Simulation summary

Formula	Space group	Method	Theoretical electronic band gap [eV]	lab value
K2NiPtO6 (potassium nickel platinum oxide)	C2/c	r²SCAN+U	0.3	-
CuBS2	Pna2_1	HSEsol	3.3	CuBS2 (I-42d): optical gap 3.61 eV (at an unstated temperature, by diffuse reflectance, on a powder)